Computed values

Compound, Space group, System, Functional, Remark, Result, experiment
Mg1 S1 Se1 Zn1, No. 156, -, DFT-LDA, -, computed band gap 2.0 eV, -
Mo1 O2 S2 W1, No. 187, (0001) plane strained biaxially by -1%, GGA-PBE, -, density of states within about 0.2 eV of the Fermi level 0.103 states/eV per atom, -
Au1 Pd1, No. 166, (10-10) plane strained biaxially by +2.4%, EAM (force field), -, volume 16 Å³/atom, -
Cd2 Cl1 P1, No. 156, -, GGA-PBEsol, -, volume 27 Å³/atom, -
CuPt-ordered In2PAs, R3m, +1% biaxial strain in the (0001) plane, GFN1-xTB (tight binding), -, volume 28 Å³/atom, -
Cd1 O7 Pb1 Si2, No. 5, -, GGA-PBE, doubtful: it includes the strain energy of another functional's geometry, formation energy -1.9 eV/atom, -
Al1 As2 Ga2 N1, No. 119, -, GGA-PBEsol, -, lowest optical phonon at the zone centre (negative if imaginary) 70.83 cm⁻¹, -
K1 O3 Rb1 Sn2, No. 166, (0001) plane strained biaxially by -0.5%, GGA-PBE, -, volume 24 Å³/atom, -
Ir1 O8 Ru1 Ta2, No. 65, -, SevenNet-0 (machine-learned potential), -, shear modulus (Hill average) 63.68 GPa; Young's modulus (Hill average) 174.6 GPa; Poisson's ratio (Hill average) 0.371; longitudinal speed of sound in a polycrystal 5.735 km/s; transverse speed of sound in a polycrystal 2.597 km/s; elastic Debye temperature 386.5 K, -
O6 Ru1 Sn1 Sr2, No. 123, -, GGA-PBE, -, density 6.197 g/cm³; mean distance to the nearest neighbour 2.172 Å; lattice constant a 5.731 Å; lattice constant c 4.006 Å, -
I1 Na1 O4, No. 88, "[110] axis strained by +2.4%, remaining dimensions unchanged", DFT-LDA, -, computed band gap 1.7 eV, -
Co1 Ti1, No. 221, -, DFT-LDA, not the ground state, density of states within about 0.2 eV of the Fermi level 1.378 states/eV per atom; mean Fermi velocity 3.157 10⁵ m/s; largest spin moment on one atom 0.000 μB, -
H2 O1, No. 36, -, rev-vdW-DF2, -, volume 10 Å³/atom, volume 10.72 Å³/atom (diffraction)
α-Ga, -, -, GGA-PBEsol, -, lowest optical phonon at the zone centre (negative if imaginary) 62.64 cm⁻¹, -
HfVO4, P21, +2% biaxial strain in the (010) plane, GGA-PBEsol, -, density of states within about 0.4 eV of the Fermi level 0.396 states/eV per atom; spin polarisation near the Fermi level 96.91 %; largest spin moment on one atom 0.992 μB, -
Co2Ni3Si10, R-3m, -1.6% biaxial strain in the (0001) plane, SevenNet-l3i5 (machine-learned potential), -, "energy relative to the unstrained cell 3.679 meV/atom; mean in-plane stress, positive in tension -2.721 GPa", -
Al3 As2 P1, No. 156, (0001) plane strained biaxially by +1.5%, GGA-PBEsol, -, static dielectric constant 11, -
WCrO6, P21, -, GGA-PBEsol, -, formation energy -1.9 eV/atom, -
O2 Pd1 Zn1, No. 53, (010) plane strained biaxially by +1%, HSE06@PBE, -, computed band gap 2.7 eV, -
Bi1 In1, No. 71, uniaxial strain ε = -1% along [100], GGA-PBEsol, -, volume 29 Å³/atom, unstrained Bi1 In1 (P4/nmm): volume 29.88 Å³/atom (diffraction)
beta1-NiZn, P4/mmm, -, GGA-PBEsol, -, "density of states within about 0.2 eV of the Fermi level 0.298 states/eV per atom; mean Fermi velocity 7.394 10⁵ m/s; Drude plasma energy (mean over directions) 6.392 eV; Drude plasma energy (in the basal plane) 5.491 eV; Drude plasma energy (along c) 7.891 eV; resistivity times mean free path, ρλ (mean over directions) 9.671 10⁻¹⁶ Ω m²", -
Au1 Co1 In5 Sn1, No. 99, at 1.5 gigapascals, GGA-PBEsol, -, lattice constant a 3.123 Å; lattice constant c 17.17 Å; density 9.406 g/cm³; mean distance to the nearest neighbour 2.900 Å; mean distance from the Au site to its 12 nearest neighbours 3.019 Å, -
ordered Sn0.5Si0.5C, No. 186, "50% unlike-species pairs, P3m1 ordering", GGA-PBEsol, -, volume 13 Å³/atom, -
Nb5CN4, P-6m2, at 6 GPa, MACE-MPA-0 (machine-learned potential), -, volume 11 Å³/atom, -
Al1 O4 V1, No. 119, "biaxially strained by +1% in the (100) plane, cell otherwise fixed", CHGNet 0.3.0 (machine-learned potential), -, "energy relative to the unstrained cell 1.781 meV/atom; mean in-plane stress, positive in tension 2.641 GPa", -
GeBiSbTe4, R3m, -, r2SCAN meta-GGA, doubtful: it includes the strain energy of another functional's geometry, formation energy 0.0 eV/atom, -
SnSe2, -, sheet, GGA-PBEsol, -, ionization energy 6.0 eV, -
CsCl-type CoSi, -, -, HSEsol, -, net magnetic moment 0.5 μB/atom, -
Al1 Ge2 S5 Sb1, -, "two-dimensional (2D) nanosheet, +0.8% in-plane biaxial strain", GGA-PBEsol, -, "energy relative to the unstrained cell 0.895 meV/atom; mean in-plane stress, positive in tension 1.601 N/m", -
Al1 Mg10 Tl1, No. 5, using the Mg10TlIn cell parameters, r2SCAN meta-GGA, -, mean distance to the nearest neighbour 3.107 Å; mean distance from the Al site to its 12 nearest neighbours 3.134 Å, -
Cl1 Cu1 Mg1 P1, No. 123, -, PET-OMat-S (machine-learned potential), -, elastic constant C11 55.56 GPa; elastic constant C12 80.07 GPa; elastic constant C13 43.17 GPa; elastic constant C33 185.8 GPa; elastic constant C44 40.12 GPa, -
CoAs, Pnma, -, GGA-PBE, -, density of states within about 0.2 eV of the Fermi level 0.583 states/eV per atom; spin polarisation near the Fermi level 14.09 %; largest spin moment on one atom 0.261 μB, -